First-principles data

- LaCuAl$_{2}$Ga in I4mm, biaxially strained by -1.5% in the (001) plane: MACE-MPA-0 (machine-learned potential) lowest optical phonon at the zone centre (negative if imaginary) 104.4 cm⁻¹
- ordered Mg$_{0.2}$Cd$_{0.8}$S$_{0.4}$Te$_{0.6}$ in R3m: r2SCAN meta-GGA lowest optical phonon at the zone centre (negative if imaginary) 22.35 cm⁻¹, mean lattice thermal conductivity at 300 K 3.401 W/(m K), lattice thermal conductivity across the c axis at 300 K 3.817 W/(m K), mean lattice thermal conductivity at 300 K with a single isotope of each element 3.446 W/(m K)
- Ti$_{4}$WCu$_{3}$ in P4/mmm: HSE06 hybrid DFT (remark: doubtful) volume 15.1 Å³ per atom
- SbNS$_{2}$Cl$_{6}$ in Immm, P = 1.5 GPa: HSE06+D3 lattice constant a 6.927 Å, lattice constant b 7.790 Å, lattice constant c 9.053 Å, density 2.805 g/cm³, mean distance to the nearest neighbour 2.099 Å, shortest distance from S to its first shell of neighbours 1.473 Å; vs measured: SbNS2Cl6 (Immm): a = 7.07, b = 7.976, c = 9.299 Å (diffraction, on the paper's own axes)